## Al4PAs2Sb in P3m1
DFT-PBEsol results
hole effective mass (harmonic mean over directions): 0.271 m0
Voigt–Reuss–Hill shear modulus: 35.98 GPa
VRH-averaged elastic modulus E: 91.94 GPa
C11: 121.8 GPa
C12: 46.95 GPa

## MgCd2ZnO4 in P3m1
DFT-PBE results
length of lattice vector a: 3.440 Å
unit-cell parameter c: 11.39 Å
calculated density: 5.385 g/cm³
avg. NN distance r_NN: 2.048 Å
min. Mg–1NN distance: 1.965 Å
longest Mg–neighbour distance in the first coordination sphere: 2.063 Å

## WMoS4 in P-6m2
DFT-PBEsol results
calculated band gap E_g: 0.87 eV
measured: WMoS4 (alloy, P63/mmc): band gap = 1.4 eV (photoluminescence at ambient conditions)

## Pb3Ti2ZrO9 in P4/mmm
DFT-PBE results
remark: doubtful: it includes the strain energy of another functional's geometry
ΔE_f: -2.30 eV atom⁻¹